Computed values

At the r2SCAN meta-GGA level, NaMg4Ag5 (P4/m) (no spin) shows an average volume per atom of 18.8 Å³ per atom.
According to HSEsol, monoclinic KAcSiS₄ (P2₁/m, no. 11) has a net magnetization of 0.00 Bohr magnetons per atom.
According to r2SCAN meta-GGA, cubic Be₇C₂N₂ (Fd3̄m, no. 227) has a density ρ of 2.59 g/cm3 and a cohesive energy of the solid of 5.30 eV atom⁻¹.
According to DFT (PBE), tetragonal ZrGeO₄ (I4₁/a, no. 88) has a shear modulus of elasticity of 84 GPa and an E of 221 GPa.
According to DFT (PBE), hexagonal SmPdTl (P6̄2m, no. 189) (remark: 4f moments left out) has a net magnetization of 0.00 Bohr magnetons per atom.
Measurements on ZnF2 (P42/mnm) find a band gap of 7.0 eV. At the HSE06 hybrid DFT level, tetragonal ZnF₂ shows a calculated minimum direct band gap of 6.18 eV.
At the r²SCAN+rVV10 level, CuC2NH2I (P-1) shows an average volume per atom of 14.7 Å³ per atom.
At the DFT (PBE) level, orthorhombic Ta₂NbSiB (Cmmm, no. 65) shows an average volume per atom of 14.3 Å³ per atom.
According to DFT (PBE), orthorhombic CaAuZn (Pnma, no. 62) has a net magnetization of 0.00 Bohr magnetons per atom.
At the r²SCAN+U level, monoclinic MnO(OH)₂ (Cc, no. 9) shows a maximum local magnetic moment of 2.46 μ_B, a μ_0M of 0.00 T and an energy by which FM order is favored over the best competing order of -14.1 meV per magnetic atom.
According to HSEsol, trigonal PbP₂O₆ (P3̄1m, no. 162) has a calculated E_g of 4.58 eV.
According to r²SCAN+rVV10, orthorhombic BiSn₂S₂Br₃ (Cmc2₁, no. 36) has an average volume per atom of 28.6 Å³ per atom.
According to HSE06 hybrid DFT, tetragonal Rb₄Au₂Te (I4/mmm, no. 139) has a calculated E_g of 2.13 eV.
At the r²SCAN+rVV10 level, NbNTe (P4/nmm) shows a formation energy from the elements of -0.75 eV atom⁻¹.
At the HSE06 hybrid DFT level, Sr2PI (R-3m) shows a calculated minimum direct band gap of 2.38 eV.
According to r2SCAN meta-GGA, orthorhombic VFeB₂ (Pmma, no. 51) has a shear modulus of elasticity of 204 GPa and an E of 488 GPa.
At the r2SCAN meta-GGA level, rhombohedral LiSr₂Ir₃ (R3̄m, no. 166) shows an average volume per atom of 19.4 Å³ per atom.
At the r2SCAN meta-GGA level, tetragonal K₂TaWO₆ (I4/mmm, no. 139) shows an average volume per atom of 12.4 Å³ per atom.
According to r2SCAN meta-GGA, orthorhombic Au₂Al (Pnma, no. 62) has an average volume per atom of 17.0 Å³ per atom.
At the r2SCAN meta-GGA level, rhombohedral HfVAl (R3̄m, no. 166) shows a net magnetization of 0.11 Bohr magnetons per atom.
Measurements on K4SnSe4 (orthorhombic) find a density of 3.13 g/cm³ (single crystal, calculated from X-ray cell). At the DFT (PBE) level, tetragonal K₄SnSe₄ (P4̄2₁c, no. 114) shows a density ρ of 2.99 g/cm3, an energy above the convex hull of competing phases of 16 meV atom⁻¹ and a cohesive energy of the solid of 2.93 eV atom⁻¹.
According to r2SCAN meta-GGA, La3Ru (Pnma) has a density ρ of 6.90 g/cm3, a cohesive energy of the solid of 4.77 eV atom⁻¹ and an electronic density of states at the Fermi level N(E_F) of 1.04 per eV per atom.
Experimentally, BaMn2As2 (I4/mmm) has a band gap of 0.86 eV (single crystal, infrared transmission). According to HSE06 hybrid DFT, tetragonal BaMn₂As₂ (I4/mmm, no. 139) has a calculated E_g of 1.05 eV.
According to r2SCAN meta-GGA, tetragonal LiMgNi₄Ge₂ (P4/mmm, no. 123) has an average volume per atom of 11.8 Å³ per atom.